Simulation summary

Ni₄Co₂FeMn (Pmm2, No. 25), (010)-plane biaxial strain: +1%; PBE; magnetic moment 1.45 μ_B/atom
Cd₂SeS (P4̄m2, No. 115); Stillinger-Weber (force field); volume per atom 26.2 A^3/atom
Mg4As2O9 (P-3), P-3 order with 67% unlike pairs; PBE; electron band mass 0.36 m₀
GaMgLa (P6̄m2, No. 187); SevenNet-0 (machine-learned potential); volume per atom 25.5 A^3/atom [experiment: GaMgLa (P-62m): volume 25.56 Å³/atom (diffraction)]
Nb₄TaP₅ (Amm2, No. 38); rSCAN; density of states within about 0.2 eV of the Fermi energy 0.197 states/eV per atom
CaF2 (Fm-3m); r2SCAN; frequency of the lowest Γ-point optical mode (negative values denote imaginary frequencies) 263.2 cm^-1; ⟨ε∞⟩ 2.191; zero-frequency electronic refractive index (directional average) 1.480; signed birefringence (nε − nω) 0.000 [experiment: electronic permittivity 2.05 (fluorite, 300 K, FT-IR reflectivity and transmittance with Lorentz fit), refractive index 1.434 (fluorite, visible light); CaF2 (Fm-3m): size of the birefringence 0.0025 (evaporated film, from columnar microstructure, optic axis normal to film)]
BiSbSe₂Te, sheet, -1% equibiaxial in-plane strain; SCAN; ionisation energy 5.76 eV
Si₄CSn₃ (Pm, No. 6), +1% axial strain in the [010] direction; PBEsol; density of states within about 0.2 eV of the Fermi energy 0.211 states/eV per atom; energy relative to the unstrained structure 0.771 meV/atom; uniaxial stress (tension positive) 0.976 GPa
omega-phase titanium, pressure: 6 GPa; spline MEAM (force field); volume per atom 16.5 A^3/atom [experiment: Ti (P63/mmc) at ambient pressure: volume 17.64 Å³/atom (diffraction)]
Pt2Pb7Sn (Cm), -0.5% biaxial strain in the (001) plane; PBEsol; unit-cell edge length a 9.361 Å; b lattice parameter 9.345 Å; unit-cell edge length c 6.006 Å; ρ_calc 12.39 g/cc; average nearest-neighbor distance 2.856 Å; shortest Pt nearest-neighbour distance 2.742 Å
niobium phosphide (P6₃/mmc, No. 194); r2SCAN; transverse sound velocity vt of the polycrystalline aggregate 4.121 km s⁻¹; Debye temperature (elastic) 541.9 K
Sn₂Zn₃Pt₃ (Pmm2, No. 25), -1% axial strain in the [100] direction; PBEsol; density of states within about 0.2 eV of the Fermi energy 0.309 states/eV per atom; energy relative to the unstrained structure 0.230 meV/atom; uniaxial stress (tension positive) -0.450 GPa